We ran r2SCAN+U on cubic PbVO3 (space group Pm-3m) and found that its N_6s(EF) of Pb in states/(eV·Pb atom) is 0.004, its N_6p(EF) of Pb in states/(eV·Pb atom) is 0.052, its N_3d(EF) of V in states/(eV·V atom) is 1.06 and its N_2p(EF) of O in states/(eV·O atom) is 0.12.
We ran r2SCAN+rVV10 on Au(AsF6)F (space group P21/c) and found that its CBM effective mass is 4.80 m_0.
When disilver telluride (space group Pmmn, no. 59) is calculated with HSE06, the computed band-gap energy is 0.10 eV. When Ag2Te (P21/c) is measured, the band gap is 0.06 eV.
We ran r2SCAN+rVV10 shifted to the HSE06 gap on C20H17F5N2O2 (space group P1) and found that its long-wavelength limit of the optical refractive index n∞ is 1.68, its electronic dielectric constant is 2.82, its real part of the complex refractive index at 589 nm is 1.71, its long-wavelength refractive-index anisotropy is 0.164, its birefringence at 589 nm is 0.178 and its Abbe coefficient is 34.
We ran r²SCAN on HgCo2Gd2 (space group Cmmm, no. 65) and found that its bare plasma frequency ωpl is 3.99 eV, its vF,rms is 4.25 ×10⁵ m/s, its ρ0λ product is 15.4 ×10⁻¹⁶ Ω m², its ωp,min is 3.44 eV, its largest intraband plasma frequency is 4.55 eV and its electrical resistivity times electron mean free path (ρ·λ) for transport along the best axis is 12.3 ×10⁻¹⁶ Ω m².
We ran HSE06 on EuIr2Si2 (space group I4/mmm) and found that its computed band-gap energy is 0.00 eV. In experiments on it, the band gap is 0 eV (a metal, no gap).
When C22H16Cl2N6O4 (space group P-1) is calculated with r2SCAN+rVV10, the carbon 2p occupation number per atom is 2.5, the normalized first moment of the occupied C 2p projected density of states about the VBM is -5.29 eV, the hydrogen 1s occupation number per atom is 0.6, the normalized first moment of the occupied H 1s projected density of states about the VBM is -5.96 eV, the oxygen 2p occupation number per atom is 4.6 and the normalized first moment of the occupied O 2p projected density of states about the VBM is -4.30 eV.
We ran r²SCAN on PuSr2Cs2O6 (space group C2/m, no. 12) and found that its electron effective mass along [100] is 11 m_0, its electron effective mass along the b axis is 14 m_0 and its effective mass of electrons along the ab-plane normal is 39 m_0.
We ran r²SCAN on SrY2Zn3 (space group P4/mmm) and found that its volume per atom is 24.6 Å^3/atom.
We ran r²SCAN on AcLiOBr2 (space group P4/nmm, no. 129) and found that its electron DOS effective mass is 1.2 m_0, its effective DOS Nc (T = 300 K) is 3.4e+19 cm⁻³, its splitting between the lowest and second-lowest conduction bands is 0.55 eV, its hole effective mass is 2.9 m_0, its hole density-of-states effective mass is 3.8 m_0 and its effective density of states for holes at T = 300 K is 1.9e+20 cm⁻³.
We ran r²SCAN on Cu3Te2 (space group P-42_1m, no. 113) and found that its average imaginary part of the interband relative permittivity (800–2500 nm) is 15.
When GeNb2Se4 (space group P2_1/c, no. 14) is calculated with r2SCAN+rVV10, the shortest Ge–Se distance is 2.61 angstrom and the shortest Nb–Se distance is 2.63 angstrom.